With DFT (PBE), we obtain for orthorhombic titanium niobium oxide TiNbO<sub>4</sub> [Pca2<sub>1</sub>] (-3.6% biaxial strain in the (100) plane, other dimensions held) a largest local spin magnetic moment μ<sub>spin</sub> of 0.216 Bohr magnetons, a strain energy per atom of 38.87 meV/atom and a direction-averaged in-plane stress σ<sub>ip</sub> (positive for tension) of -14.81 GPa.
With DFT (PBEsol), we obtain for monoclinic sodium lithium manganese oxide NaLiMn<sub>3</sub>O<sub>6</sub> [C2] (+2% uniaxial strain along [100]) a largest local spin magnetic moment μ<sub>spin</sub> of 3.515 Bohr magnetons, a strain energy per atom of 1.396 meV/atom and a uniaxial stress σ (positive in tension) of 2.405 GPa.
With DFT (r2SCAN), we obtain for rhombohedral Co<sub>3</sub>Nb<sub>4</sub>O<sub>12</sub>F<sub>2</sub> [R-3m] a largest local spin magnetic moment μ<sub>spin</sub> of 2.760 Bohr magnetons.
With PBE+U, we obtain for trigonal cesium copper vanadium oxide CsCuVO<sub>4</sub> [P31c] a largest local spin magnetic moment μ<sub>spin</sub> of 0.580 Bohr magnetons.
With DFT (r2SCAN), we obtain for monoclinic chromium silver copper oxide Cr<sub>3</sub>Ag<sub>4</sub>CuO<sub>8</sub> [P2] a largest local spin magnetic moment μ<sub>spin</sub> of 2.840 Bohr magnetons.
With DFT (r2SCAN), we obtain for monoclinic yttrium vanadium iron oxide YV<sub>3</sub>Fe<sub>4</sub>O<sub>12</sub> [C2/m] a largest local spin magnetic moment μ<sub>spin</sub> of 4.040 Bohr magnetons.
Calculations on spinel CdCr2S4 [Fd-3m] with PBE+U yield a largest local spin magnetic moment μ<sub>spin</sub> of 2.996 Bohr magnetons. In experiments on CdCr2S4 (Fd-3m), the ordered moment is 3 μB (normal cubic spinel, single crystal, for Cr, 2 K, SQUID magnetometry).
With DFT (PBE), we obtain for hexagonal lanthanum cobalt boride La<sub>3</sub>Co<sub>13</sub>B<sub>2</sub> [P6/mmm] a largest local spin magnetic moment μ<sub>spin</sub> of 1.540 Bohr magnetons.